Simulation summary

## Ta3Al2N (No. 213)
r2SCAN+rVV10 results
incompressibility: 231 GPa

## Cu3AsSe4 (No. 121)
r2SCAN results
incompressibility: 69 GPa

## Y5Zn2 (No. 15)
r2SCAN results
incompressibility: 34 GPa

## PdZr15O32 (No. 1)
r2SCAN results
incompressibility: 139 GPa

## CuHg2InS4 (No. 31)
r2SCAN results
incompressibility: 64 GPa

## Ta5Co (No. 12)
r2SCAN results
incompressibility: 202 GPa

## DyCoSi (No. 62)
r2SCAN results
incompressibility: 96 GPa

## Hf4GaC2 (No. 63)
r2SCAN+rVV10 results
incompressibility: 179 GPa

## Pd7SnSb2 (No. 139)
r2SCAN results
incompressibility: 144 GPa

## Ag12Zn11AuIn12Se36 (No. 8)
r2SCAN+rVV10 results
incompressibility: 57 GPa

## ScTi9N9 (No. 2)
PBEsol results
incompressibility: 263 GPa

## BiS2 (No. 12)
r2SCAN+D4 results
incompressibility: 35 GPa
measured: bulk modulus = 35.5 GPa (monoclinic high-pressure phase, powder XRD in diamond anvil cell)